## MgGe₂TeO₆ (space group Fm3̄m)
r2SCAN results
lowest optical phonon at the zone centre (negative if imaginary): -247.8 cm⁻¹

## cubic GeTe (space group Fm3̄m)
PBE results
volume: 26.9 Å³/atom
experiment: volume 27.16 Å³/atom (diffraction)

## ordered Cd₀.₅Mg₀.₅Te (space group P3m1)
PBEsol results
bulk modulus: 39 GPa

## ZrTiGe2Si2 (space group C2), +1% biaxial strain in the (001) plane
rSCAN results
density of states within about 0.2 eV of the Fermi level: 0.336 states/eV per atom

## Al₅InAs₆ (space group P31m)
PBEsol results
hole mass (harmonic mean over directions): 0.244 m_e

## CuF₂, two-dimensional structure
RPBE+D3 results
largest spin moment on one atom: 0.000 μB

## SiO2 (space group C2/c), +1.6% uniaxial strain along [001]
non-SCC DFTB (tight binding) results
volume: 14.1 Å³/atom
experiment: unstrained SiO2 (C2/c): volume 17.22 Å³/atom (diffraction)

## Ge₂BC₂ (space group I4/mmm)
SevenNet-l3i5 (machine-learned potential) results
remark: without LO-TO splitting
highest zone-center phonon frequency: 1830 cm-1